DFT results

[r2SCAN meta-GGA] Mn₂FeGe [Cmcm]: V/N = 12.9 A^3/atom
[r2SCAN meta-GGA] AlB₂O₄(OH) [P2₁/c]: V/N = 7.3 A^3/atom
[r²SCAN+rVV10] IrAsSe₄ [P2/m], without spin polarization: V/N = 22.0 A^3/atom
[r2SCAN meta-GGA] Ga₂MoO₆ [P6₃/mmc]: V/N = 13.2 A^3/atom
[r2SCAN meta-GGA] V₅O₆ [P1̄]: V/N = 10.1 A^3/atom
[r2SCAN meta-GGA] NaSc(CO₃)₂ [R3̄]: V/N = 11.0 A^3/atom
[r²SCAN+rVV10] TcClF₃ [Cmm2]: V/N = 15.8 A^3/atom
[optB86b-vdW] CHF3 [R3m]: V/N = 13.0 A^3/atom
[r²SCAN+U] ZnCo₃O₄ [I4̄2m]: V/N = 11.9 A^3/atom
[r²SCAN+U+rVV10] InVI3 [R3c]: V/N = 35.1 A^3/atom
[r2SCAN meta-GGA] MnCo₂Si₂ [R3̄m], without spin polarization: V/N = 10.5 A^3/atom
[r2SCAN meta-GGA] BaNiC [P3̄m1]: V/N = 20.6 A^3/atom
[r2SCAN meta-GGA] Li₃Ni₂As₂Cl [I4/mmm]: V/N = 15.7 A^3/atom
[r2SCAN meta-GGA] GeIr₂O₅ [Cc]: V/N = 10.5 A^3/atom
[r2SCAN meta-GGA] TiIn2C [P4/nmm]: V/N = 18.1 A^3/atom
[r2SCAN meta-GGA] MgRu₂O₅ [C2/m]: V/N = 10.3 A^3/atom
[r²SCAN+rVV10] CuP3 [P-4m2], no spin: V/N = 17.1 A^3/atom
[r²SCAN+rVV10] MgAlAsTe [R3m]: V/N = 27.3 A^3/atom
[r2SCAN meta-GGA] Li₂O [P6₃/mmc]: V/N = 7.6 A^3/atom [measured: Li2O (Fm-3m): volume = 8.19 Å³/atom (diffraction)]
[r2SCAN meta-GGA] YBeGaO₄ [P2₁/m], without spin polarization: V/N = 10.3 A^3/atom
[r2SCAN meta-GGA] Mn₈Co₁₆Si₇B [Fm3̄m]: V/N = 10.7 A^3/atom
[r2SCAN meta-GGA] Cu4GeO4 [Pcca]: V/N = 11.1 A^3/atom
[r2SCAN meta-GGA] ScPdBe2 [Fm-3m]: V/N = 12.8 A^3/atom
[r2SCAN meta-GGA] Li₄CrSi₅N₁₀ [Cm]: V/N = 9.8 A^3/atom
[HSEsol] Cs₅K₁₉Te₁₂ [P6̄2m]: V/N = 43.3 A^3/atom
[r²SCAN+rVV10] AuVSe₃ [P2/m]: V/N = 24.1 A^3/atom
[r²SCAN+rVV10] CuAuGeSe₃ [Fdd2]: V/N = 22.6 A^3/atom
[r²SCAN+rVV10] AgSn₂Bi₃ [R3m]: V/N = 32.2 A^3/atom
[r2SCAN meta-GGA] ordered In₀.₅Ga₁.₅O₃ [R3]: V/N = 10.3 A^3/atom
[r²SCAN+rVV10] zinc-blende MnSe: V/N = 24.5 A^3/atom [measured: volume = 24.64 Å³/atom (diffraction)]
[r2SCAN meta-GGA] La2MoO6 [P-1]: V/N = 14.7 A^3/atom [measured: La2MoO6 (I-42m): volume = 14.85 Å³/atom (diffraction)]
[r²SCAN+rVV10] Mn2CrSbS6 [P1]: V/N = 20.4 A^3/atom